{"compound": "Cs₄BaSr₃Bi₄", "space_group": "I4̄2m", "system": "+0.8% (001) biaxial strain", "method": "HSE06", "remark": "without LO-TO splitting", "maximum zone-center phonon frequency (no LO-TO splitting) [1/cm]": 131}
{"compound": "gamma-caesium lead triiodide", "space_group": "Pnma", "system": "-0.8% uniaxial strain parallel to [100]", "method": "PBEsol", "remark": "without LO-TO splitting", "maximum zone-center phonon frequency (no LO-TO splitting) [1/cm]": 116}
{"compound": "CaLaPt₂Zn₂", "space_group": "P3̄m1", "method": "MACE-MPA-0 (machine-learned potential)", "remark": "without LO-TO splitting", "maximum zone-center phonon frequency (no LO-TO splitting) [1/cm]": 186}
{"compound": "SrPd₂SiSb", "space_group": "I4mm", "method": "PBEsol", "remark": "without LO-TO splitting", "maximum zone-center phonon frequency (no LO-TO splitting) [1/cm]": 285}
{"compound": "Mo₂RhAl", "space_group": "Pmmm", "method": "PBEsol", "remark": "without LO-TO splitting", "maximum zone-center phonon frequency (no LO-TO splitting) [1/cm]": 348}
{"compound": "Ni2PdZn3", "space_group": "P4/mmm", "method": "PBEsol", "remark": "without LO-TO splitting", "maximum zone-center phonon frequency (no LO-TO splitting) [1/cm]": 242}
{"compound": "VWGe₄", "space_group": "C2/m", "method": "r2SCAN", "remark": "without LO-TO splitting", "maximum zone-center phonon frequency (no LO-TO splitting) [1/cm]": 274}
{"compound": "Zr₂V₃Mn", "space_group": "R3̄m", "method": "r2SCAN", "remark": "without LO-TO splitting", "maximum zone-center phonon frequency (no LO-TO splitting) [1/cm]": 300}
{"compound": "Ag₂InSnSb₂", "space_group": "R3m", "system": "-2.25% uniaxial strain parallel to [0001]", "method": "r2SCAN", "remark": "without LO-TO splitting", "maximum zone-center phonon frequency (no LO-TO splitting) [1/cm]": 142}
{"compound": "La₂InCd", "space_group": "P4/mmm", "method": "PET-OMat-S (machine-learned potential)", "remark": "without LO-TO splitting", "maximum zone-center phonon frequency (no LO-TO splitting) [1/cm]": 102}
{"compound": "MgPb₂Se₃", "space_group": "P3̄m1", "system": "+2.4% (0001) biaxial strain", "method": "PBEsol", "remark": "without LO-TO splitting", "maximum zone-center phonon frequency (no LO-TO splitting) [1/cm]": 215}
{"compound": "Ga₆P₄AsSb", "space_group": "P3m1", "method": "PBEsol", "remark": "without LO-TO splitting", "maximum zone-center phonon frequency (no LO-TO splitting) [1/cm]": 364}
{"compound": "Ba₂AuAs", "space_group": "Fm3̄m", "method": "HSE06", "remark": "without LO-TO splitting", "maximum zone-center phonon frequency (no LO-TO splitting) [1/cm]": 99}
{"compound": "V₂Cr₃", "space_group": "I4/mmm", "system": "+1% (110) biaxial strain", "method": "MACE-MPA-0 (machine-learned potential)", "remark": "without LO-TO splitting", "maximum zone-center phonon frequency (no LO-TO splitting) [1/cm]": 307}
{"compound": "Zr₃SSe₅", "space_group": "P3m1", "system": "+2% (0001) biaxial strain", "method": "HSE06+D3(BJ)", "remark": "without LO-TO splitting", "maximum zone-center phonon frequency (no LO-TO splitting) [1/cm]": 318}
{"compound": "CaHgO2", "space_group": "R-3m", "method": "PBEsol", "remark": "without LO-TO splitting", "maximum zone-center phonon frequency (no LO-TO splitting) [1/cm]": 659}
{"compound": "CsRbNaAlH₆", "space_group": "F4̄3m", "system": "-1% (001) biaxial strain", "method": "r2SCAN", "remark": "without LO-TO splitting", "maximum zone-center phonon frequency (no LO-TO splitting) [1/cm]": 1477}
{"compound": "KMgRhH₆", "space_group": "F4̄3m", "method": "PBEsol", "remark": "without LO-TO splitting", "maximum zone-center phonon frequency (no LO-TO splitting) [1/cm]": 1908}
{"compound": "ScCd2", "space_group": "P6/mmm", "method": "PBEsol", "remark": "without LO-TO splitting", "maximum zone-center phonon frequency (no LO-TO splitting) [1/cm]": 172}
{"compound": "MoPt₂", "space_group": "Immm", "system": "-1% uniaxial strain parallel to [010]", "method": "r2SCAN", "remark": "without LO-TO splitting", "maximum zone-center phonon frequency (no LO-TO splitting) [1/cm]": 182}
{"compound": "Mg2GeSe4", "space_group": "I-42m", "method": "PBEsol", "remark": "without LO-TO splitting", "maximum zone-center phonon frequency (no LO-TO splitting) [1/cm]": 287}
{"compound": "GaAl₂PSb₂", "space_group": "P3m1", "system": "+2.4% (0001) biaxial strain", "method": "r2SCAN", "remark": "without LO-TO splitting", "maximum zone-center phonon frequency (no LO-TO splitting) [1/cm]": 420}
{"compound": "YZrN₂", "space_group": "P4/mmm", "method": "PBEsol", "remark": "without LO-TO splitting", "maximum zone-center phonon frequency (no LO-TO splitting) [1/cm]": 523}
{"compound": "Cd₂Zn₄SeS₅", "space_group": "P1", "method": "r2SCAN", "remark": "without LO-TO splitting", "maximum zone-center phonon frequency (no LO-TO splitting) [1/cm]": 323}
{"compound": "Mg6HgO7", "space_group": "I4/mmm", "method": "PBEsol", "remark": "without LO-TO splitting", "maximum zone-center phonon frequency (no LO-TO splitting) [1/cm]": 668}
{"compound": "Cs₂LiAlCl₆", "space_group": "Fm3̄m", "system": "0.5 GPa", "method": "r2SCAN", "remark": "without LO-TO splitting", "maximum zone-center phonon frequency (no LO-TO splitting) [1/cm]": 333}
{"compound": "LiFeZr₂O₆", "space_group": "R3", "method": "Hartree-Fock", "remark": "without LO-TO splitting", "maximum zone-center phonon frequency (no LO-TO splitting) [1/cm]": 761}
{"compound": "LaSrMgIn", "space_group": "F4̄3m", "method": "PET-OMat-S (machine-learned potential)", "remark": "without LO-TO splitting", "maximum zone-center phonon frequency (no LO-TO splitting) [1/cm]": 162}
{"compound": "CSi₉", "space_group": "I4̄", "method": "PBEsol", "remark": "without LO-TO splitting", "maximum zone-center phonon frequency (no LO-TO splitting) [1/cm]": 695}
{"compound": "MgCd₂SbClI₂", "space_group": "Pm", "method": "r2SCAN", "remark": "without LO-TO splitting", "maximum zone-center phonon frequency (no LO-TO splitting) [1/cm]": 279}
{"compound": "cobalt monosilicide (CoSi)", "space_group": "Pnma", "system": "+2.4% biaxial strain in (001), no Poisson relaxation", "method": "GFN1-xTB (tight binding)", "remark": "doubtful: it relaxed to a cell whose proportions differ from the given one's by over 8%; without LO-TO splitting", "maximum zone-center phonon frequency (no LO-TO splitting) [1/cm]": 369, "expt.": "unstrained CoSi (P213): highest zone-centre phonon = 420 cm⁻¹ (single crystal, infrared reflectivity)"}
{"compound": "cubic gallium mononitride", "system": "+2.4% (110) biaxial strain", "method": "r²SCAN+D4", "remark": "without LO-TO splitting", "maximum zone-center phonon frequency (no LO-TO splitting) [1/cm]": 534, "expt.": "unstrained GaN (F-43m): highest zone-centre phonon = 552 cm⁻¹"}